Simulation summary

Calculations on the Hf5N4(10-17) surface (R-3m, rhombohedral) with DFT (r2SCAN) yield a surface energy σ of 1.68 J/m2.
With DFT (r2SCAN), we obtain for CdCu2SnTe4 (I-4, tetragonal) an enthalpy of formation of -0.27 eV/atom.
Calculations on the (110) surface of Heusler Ni2NbGa (Fm-3m) with DFT (r2SCAN) yield a r2SCAN-calculated energy of nondissociative adsorption of NH3 of -1.35 eV.
Calculations on AlY2Zn7 (P-4m2, tetragonal) with DFT (r2SCAN) yield a net magnetic moment μ of 0.00 μB/atom.
Calculations on Mn2Ni (Immm, orthorhombic) with DFT (r2SCAN) yield a volume of 13.1 Å3/atom.
With DFT (r2SCAN), we obtain for the Mo3Ni(100) surface (Pm-3n, cubic) (NSP calculation) a surface energy σ of 3.04 J/m2.
Calculations on CuGeHo (P63mc, hexagonal) with DFT (r2SCAN) yield a bulk modulus K of 97 GPa.
With hybrid DFT (HSE06), we obtain for InScTe3 (R3m, rhombohedral) a computed direct band gap of 1.39 eV and a computed SOC-corrected band gap of 0.90 eV.
Calculations on NaZnAs (P4/nmm) with r2SCANh yield a computed direct band gap of 1.44 eV, a computed SOC-corrected band gap of 1.35 eV, a density of 4.48 g cm⁻³ and a decomposition energy ΔE_d (compound minus competing phases) of -97 meV atom⁻¹.
Calculations on Cd on Ge's site in Ge3Si13 (P1) with the study of a defect (r2SCAN, against HSE06's band edges) yield a defect formation energy for a midgap Fermi level, minimized over the allowed atomic chemical potentials of 2.33 eV.
Calculations on Ba3In2O6 (I4/mmm, tetragonal) with DFT (r2SCAN) yield an energy of the next band above the CBM at the same k-point, relative to the CBM of 1.63 eV, a smallest energy separation to the next band among states near the valence band maximum of 0.01 eV, an effective hole mass m_h* along the direction of smallest mass of 0.67 m_e, a depth of the highest opposite-spin valence state below the valence band maximum of 0.00 eV and a splitting between the top two valence bands at the VBM of 0.03 eV.
With DFT (r2SCAN), we obtain for the CoCuZr(010) surface (Imma, orthorhombic) a surface energy σ of 2.09 J/m2.
With DFT (r2SCAN), we obtain for the Co2CuY2(001) surface (Immm, orthorhombic) a work function of 2.60 eV.
Calculations on L12 TiCo3 (Pm-3m) (transition: Curie) with r2SCAN linear response, Monte Carlo yield a T_C (linear response) of 892 K.
With DFT (r2SCAN), we obtain for the CaO9Sr2Ti3(110) surface (P4/mmm, tetragonal) a valence band maximum below the vacuum level of 6.51 eV.
With hybrid DFT (HSE06), we obtain for IPb2Sb (R-3m, rhombohedral) a computed direct band gap of 0.25 eV and a computed SOC-corrected band gap of 0.00 eV.
Calculations on MgO3Zn2 (Cmc21, orthorhombic) with r2SCAN+rVV10 yield a density of 4.78 g cm⁻³, a decomposition energy ΔE_d (compound minus competing phases) of 41 meV atom⁻¹ and a cohesive energy of the solid of 4.35 eV/atom.
With hybrid DFT (HSE06), we obtain for sillenite-type Bi12GeO20 a volume of 16.1 Å3/atom. In the lab, Bi12GeO20 (I23) shows a volume of 15.82 Å³/atom (diffraction).
Calculations on a silicon interstitial defect in ordered CdTe0.2Se0.8 (P3m1, trigonal) with r2SCAN+rVV10 (remark: may include the filling of a band, with the framework broken) yield a Si binding energy (one added atom) of -2.86 eV.
With DFT (r2SCAN), we obtain for Ca3Ir2Ge2 (Pbcm) a bulk modulus K of 80 GPa.
Calculations on ordered BeGe0.5Si0.5P2 (I-4, tetragonal) with r2SCAN+rVV10 yield an enthalpy of formation of -0.40 eV/atom.
Calculations on CaIr2Zr2 (I4/mmm, tetragonal) with DFT (r2SCAN) yield a bulk modulus K of 125 GPa.
Calculations on ordered inverse spinel Ga2MgO4 (P4122, tetragonal) with hybrid DFT (HSE06) yield a computed band-gap energy of 4.76 eV.
Calculations on IrSb2Sc6 (P-62m, hexagonal) with r2SCAN+rVV10 (remark: the magnetic order is undecided) yield a largest local moment of 0.34 μB, a μ_0M_s of 0.18 T, a modulus of the electron spin polarization P(E_F) of 28 % and a magnetic energy difference ΔE = E_other − E_FM (lowest-energy other order) of 4 meV per magnetic atom.
With hybrid DFT (HSE06), we obtain for Ca7O16VZr4 (Cm, monoclinic) a computed band-gap energy of 2.57 eV.
Calculations on Al on Si's site in SiO2 (Ibam) with r2SCAN, against HSE06's band edges yield an acceptor ionisation energy (E_A − E_V) of 2.50 eV and a deepest defect energy level (above the VBM or below the CBM, whichever is closer) of 2.50 eV.
With hybrid DFT (HSE06), we obtain for OS2Sm2 (P21/c, monoclinic) a density of 6.16 g cm⁻³ and a decomposition energy ΔE_d (compound minus competing phases) of 4 meV atom⁻¹.
With DD-RSH-CAM with spin-orbit coupling, we obtain for monoclinic AlNbO4 a computed DD-RSH-CAM minimum direct gap minus fundamental gap of 0.26 eV.
Calculations on LiO48Ti16TlZn14 (R3, rhombohedral) with HSEsol yield a computed band-gap energy of 4.36 eV.
Calculations on AlB2W2 (Cmmm, orthorhombic) with DFT (r2SCAN) yield a weighted surface energy of the Wulff shape of 2.461 J/m2, a Wulff area ratio A_{hkl}/A_total for the dominant form of 34 %, a flatness of the equilibrium crystal habit of 1.08, an elongation of the Wulff shape of 1.08, a particle sphericity from the Wulff construction of 0.93 and an energy of formation of a 5 nm nanocrystal of -0.077 eV/atom.
Calculations on a fluorine interstitial defect in Mg2Si (Pnma, orthorhombic) with DFT (r2SCAN) (remark: with the framework broken) yield a F binding energy (one added atom) of 4.09 eV.
With DFT (r2SCAN), we obtain for AgRhS2 (P21/m, monoclinic) a net magnetic moment μ of 0.00 μB/atom.